Calculated properties

Task: estimate the PET-OMAD-S (machine-learned potential) result for Zr₄GeC₂As (space group P-6m2).
Answer: G_H 86.07 GPa, Hill-averaged Young's modulus 216.3 GPa, second-order elastic constant C11 234.1 GPa, second-order elastic constant C12 92.95 GPa, second-order elastic constant C13 106.9 GPa and second-order elastic constant C33 254.3 GPa

Q: What does GGA-PBEsol give for YLa₃O (space group Pm-3m)?
A: The Poisson's ratio from the Hill-averaged bulk and shear moduli is 0.261, the longitudinal wave velocity of the polycrystalline aggregate is 3.939 km s⁻¹, the polycrystalline shear wave velocity is 2.240 km s⁻¹ and the Debye temperature from elastic wave velocities is 248.9 K.

Q: What does GGA-PBEsol give for SnAg₅ (space group P-62m)?
A: The average volume per atom is 17.6 Å3/atom.

Q: What does TASK give for TaSiP (space group P4/nmm) (on the lattice of TaSiAs)?
A: The N(E) within ~0.2 eV of E_F is 0.213 states/eV per atom.

Task: estimate the r2SCAN+D3(BJ)-ATM result for Ta₂BaF₆ (space group P-31m) (remark: doubtful).
Answer: directionally averaged hole effective mass (harmonic mean) 0.233 m0

Q: What does DFT-LDA give for Rb4BeP2 (space group R-3m)?
A: The calculated band gap E_g is 0.93 eV.

Q: What does r2SCAN+SOC give for ZnTiZr (space group P4/nmm) (on the lattice of ZrTiCu)?
A: The N(E) within ~0.2 eV of E_F is 0.998 states/eV per atom.

Task: estimate the r²SCAN result for distrontium germanide (Sr₂Ge) (space group Fm-3m).
Answer: average volume per atom 37.3 Å3/atom
Experiment gives Sr2Ge (Pnma) a volume of 33.67 Å³/atom (diffraction).

Task: estimate the GGA-PBEsol result for PtScP (space group P-6m2).
Answer: Debye temperature from elastic wave velocities 296.5 K

Q: What does r²SCAN give for Hf3W3Ge2Si (space group P-62m) (on the lattice of Ti3W3Ge2Si) (remark: without LO-TO splitting)?
A: The highest-frequency Γ mode without LO–TO splitting is 486 cm⁻¹.

Task: estimate the MACE-MPA-0 (machine-learned potential) result for Zr₃La (space group Cmmm) (remark: without LO-TO splitting).
Answer: highest-frequency Γ mode without LO–TO splitting 83 cm⁻¹

Task: estimate the r2SCAN+D3(BJ) result for LiNa₅O₆ (space group Cm) (remark: doubtful: it includes the strain energy of another functional's geometry).
Answer: E_f -1.25 eV/atom

Task: estimate the rev-vdW-DF2 result for PdPt (space group P-6m2).
Answer: average volume per atom 15.3 Å3/atom

Task: estimate the PET-OMAD-S (machine-learned potential) result for PbCdPAs (space group I2₁2₁2₁) (remark: without LO-TO splitting).
Answer: highest-frequency Γ mode without LO–TO splitting 286 cm⁻¹

Task: estimate the HSE03 result for Ni6In5Sn (space group R32).
Answer: calculated band gap E_g 0.00 eV

Task: estimate the DFT-LDA result for Hf3ZrC4 (space group Pm-3m).
Answer: E_f -1.00 eV/atom

Q: What does HSE06+D3(BJ) give for Tl₂O₂ClI (space group Pmm2) (+3.6% biaxial strain in the (001) plane)?
A: The average volume per atom is 23.2 Å3/atom.

Task: estimate the HSE result for VTa₂N₃ (space group Ima2) (remark: doubtful: it includes the strain energy of another functional's geometry).
Answer: E_f -1.19 eV/atom

Q: What does GGA-PBEsol give for V₂MgS₂O₄ (space group C2/m)?
A: The mean electronic dielectric constant ε_∞ is 5.979 and the static refractive index n(0) averaged over directions is 2.445.

Q: What does r2SCAN+rVV10 give for ZnPbRb₂F₆ (space group Fm-3m)?
A: The directionally averaged hole effective mass (harmonic mean) is 0.849 m0.

Task: estimate the r²SCAN result for HgLaMg₂P₃ (space group P6₃/mmc) (-1.2% uniaxial strain along [11-20]).
Answer: frequency of the lowest Γ-point optical mode (negative values denote imaginary frequencies) 22.10 cm⁻¹

Q: What does PET-OMAD-S+D3(BJ) (machine-learned potential) give for SnCdAg₂Te₄ (space group I-42m)?
A: The average volume per atom is 31.7 Å3/atom.

Q: What does HSE give for Zn₃Au (space group Pm-3m) (on the lattice of AuNi3)?
A: The N(E) within ~0.2 eV of E_F is 0.164 states/eV per atom and the average v_F is 16.52 10⁵ m/s.

Task: estimate the r²SCAN result for TlLiS (space group P3m1) (+1.12% shear strain between [0001] and [1-100]) (remark: without LO-TO splitting).
Answer: highest-frequency Γ mode without LO–TO splitting 373 cm⁻¹